Calculated properties

Compound, Symmetry, System, Method, Remark, Result, measured
stannic selenide (SnSe2), -, sheet, DFT-PBEsol, -, EA 5.23 eV, -
Mo4S3Se5, P3m1, "Sc substituting for Mo (site 2 of 4), 1 in 12", r²SCAN+D3(BJ), -, a-axis lattice constant 3.291 Å; c 25.30 Å; average bond length at the dopant site (6 nearest neighbors) 2.585 Å; per-atom volume change ΔV/V0 1.561 %, -
ordered W0.5Mo0.5O3, Pm, "vanadium replacing tungsten, 1 out of 4", rVV10, -, calculated max. energy gap near EF 1.067 eV; calculated E_LUMO − E_HOMO 0.000 eV, -
L21 MnCo2Sb, -, "(110) surface, 8.4 Å thick film", DFT (LDA), -, density of states N(E) averaged over approximately EF ± 0.2 eV 0.624 states/eV per atom; spin polarisation near the Fermi level 6.84 %; largest local spin magnetic moment μ_spin 3.949 Bohr magnetons, -
ordered W0.5Mo0.5S0.5Te1.5, P3m1, "neutral tungsten interstitial (W_i), 24 atoms per supercell", rev-vdW-DF2, -, displacement d_max of the most displaced host atom 1.017 Å, -
nickel (Ni), -, "(001) surface, 6.9 Å thick film", revPBE, -, work function φ 4.76 eV, work function 5.22 eV ((001) face)
CsCl-type iron monoaluminide, -, -, DFT-PBEsol, -, density of states N(E) averaged over approximately EF ± 0.4 eV 1.103 states/eV per atom; spin polarisation near the Fermi level -63.90 %; largest local spin magnetic moment μ_spin 0.737 Bohr magnetons, ordered moment 0 μB (for Fe)
Si3CGe2, I-4m2, "neutral C-on-Si antisite (next to 4 Ge), 30-atom cell", DFT-PBE, -, density of states N(E) averaged over approximately EF ± 0.4 eV 0.117 states/eV per atom, -
CaSiGe, R3m, -, PET-OMat-S (machine-learned potential), -, C44 39.77 GPa; ν (Hill average) 0.192; longitudinal acoustic velocity (polycrystalline average) 5.705 km/s; shear sound speed (polycrystalline) 3.522 km/s; Debye temperature (elastic) 403.9 K, -
ordered SnSe0.25S0.75, Pm, "sheet, 1-layer slab", DFT-PBE, doubtful, EA 3.22 eV, -
ThPd, Pnma, "platinum replacing palladium (Pt_Pd), 1 out of 16", DFT-PBEsol, -, substitution energy E_sub -0.86 eV, -
TiIrO4, Cmmm, "Rh substituting for Ir, 1 in 4", PET-OMAD-S (machine-learned potential), -, substitution energy E_sub -0.17 eV, -
Zr4CN3, R-3m, "(11-20) surface, 4.9 Å film", PET-OMAD-S (machine-learned potential), -, surface energy per unit area 3.15 J/m^2, -
SrBi3, Pm-3m, "(111) surface, 5.8 Å film", revPBE+D3(BJ), doubtful: it includes the strain energy of another functional's geometry, surface energy per unit area 0.78 J/m^2, -
AuGe2, Fm-3m, "(311) surface, 7.5 Å thick film", DFT-PBEsol, -, surface energy per unit area 0.69 J/m^2, -
sodium yttrium sulfide (NaYS2), R-3m, "bismuth replacing yttrium (Bi_Y), 1 out of 7", DFT-PBE, -, a-axis lattice constant 3.997 Å; c 20.07 Å; average bond length at the dopant site (6 nearest neighbors) 2.826 Å; per-atom volume change ΔV/V0 0.950 %, -
Hf4C3N, R-3m, -, DFT-r2SCAN, -, density of states N(E) averaged over approximately EF ± 0.4 eV 0.129 states/eV per atom, -
B20 cobalt monosilicide, P213, "iron replacing cobalt (Fe_Co), 25% Fe doping", DFT-HSE06, "doubtful: the moment doesn't fit the electron count, so bands are partly filled on this k-mesh", calculated E_LUMO − E_HOMO 0.000 eV; net spin magnetization integrated over the cell 1.667 Bohr magnetons; largest local spin magnetic moment μ_spin 1.113 Bohr magnetons, -
ordered HfSn0.25Ge0.25Si0.5O4, P-4m2, "neutral silicon on the hafnium site (Si_Hf) (site 3 of 3), 24-atom supercell, referenced to the pure elements", RPBE, doubtful: it includes the strain energy of another functional's geometry, energy of formation 5.72 eV, -
BiSbTe3, P2/m, "sheet, 2L", PBE+D3(BJ), -, cleavage energy 0.45 J/m^2, -
TlGeI3, Cmcm, -, HSE06@PBE, -, calculated max. energy gap near EF 2.381 eV; calculated E_LUMO − E_HOMO 2.381 eV, -
In2GaP3, P3m1, "silicon replacing phosphorus (Si_P) (site 5 of 6), 16.7% Si doping", vdW-DF2, doubtful, net spin magnetization integrated over the cell 0.084 Bohr magnetons; largest local spin magnetic moment μ_spin 0.052 Bohr magnetons, -
ordered Mg0.2Zn0.8S0.6Se0.4, R3m, -, DFT-PBE, -, C13 36.03 GPa; C33 115.8 GPa; C44 22.36 GPa, -
ordered GaP0.75As0.25, Amm2, "neutral missing phosphorus atom (v_P) (site 2 of 2), 32-atom supercell, referenced to the pure elements", MACE-MPA-0 (machine-learned potential), -, energy of formation 2.76 eV, -